Computed values

- tetragonal FeIn (P4/mmm, No. 123): r2SCAN meta-GGA (remark: doubtful: it relaxed to a cell whose proportions differ from the given one's by over 8%) net magnetic moment μ 1.27 μB/atom
- tetragonal AgMn₂InTe₄ (I4̄2m, No. 121), biaxially strained by +1.5% in the (001) plane, cell otherwise fixed: DD-RSH-CAM net magnetic moment μ 0.00 μB/atom
- Heusler MnFe₂Si, strained +1.2% in shear between [110] and [001]: r2SCAN meta-GGA net magnetic moment μ 0.75 μB/atom [experiment: unstrained MnFe2Si (L2_1, Fm-3m): saturation moment per atom = 0.6 μB (5 K, bulk, prepared at 900 C)]
- orthorhombic RhPdAg₄ (Pmmm, No. 47): AM05 net magnetic moment μ 0.10 μB/atom
- L12 Mn₃Ge (Pm3̄m, No. 221): HSEsol net magnetic moment μ 3.17 μB/atom [experiment: Mn3Ge (D0_22, I4/mmm): saturation moment per atom = 0.23 μB (298 K, composition Mn3.4Ge)]
- trigonal GeRu₂O₆ (P3̄1m, No. 162): WC net magnetic moment μ 0.16 μB/atom
- cubic CoV (Pm3̄m, No. 221): HSE06 hybrid DFT net magnetic moment μ 1.01 μB/atom
- FeNi3 (P4/mmm): r2SCAN meta-GGA (remark: not the ground state) net magnetic moment μ 0.16 μB/atom [experiment: FeNi3 (Pm-3m): saturation moment per atom = 1.183 μB (magnetic induction)]
- spinel nickel germanate, biaxial ε_∥ = -2%, (001) plane: r2SCAN meta-GGA net magnetic moment μ 0.57 μB/atom
- hexagonal TaNiCo (P6₃/mmc, No. 194), constrained to the TaIrCo lattice: r2SCAN meta-GGA net magnetic moment μ 0.05 μB/atom
- monoclinic CoPdNi₄ (P2/m, No. 10): r2SCAN meta-GGA (remark: doubtful: the cells may be in different spin or electronic states, so their differences needn't come from the stated change) net magnetic moment μ 0.90 μB/atom
- monoclinic Ni₂AuZn (C2/m, No. 12): DFT-LDA net magnetic moment μ 0.00 μB/atom
- BaMnGe (P4/nmm), at 4 GPa: WC net magnetic moment μ 0.76 μB/atom
- tetragonal Pd₅Ni (P4/mmm, No. 123): HISS net magnetic moment μ 0.52 μB/atom
- nickel orthosilicate spinel, biaxially strained by +1.6% in the (110) plane, cell otherwise fixed: r²SCAN+rVV10 net magnetic moment μ 0.57 μB/atom
- cubic LaNi₂ (Fd3̄m, No. 227), constrained to the LaRh₂ lattice: PBEsol+SOC net magnetic moment μ 0.00 μB/atom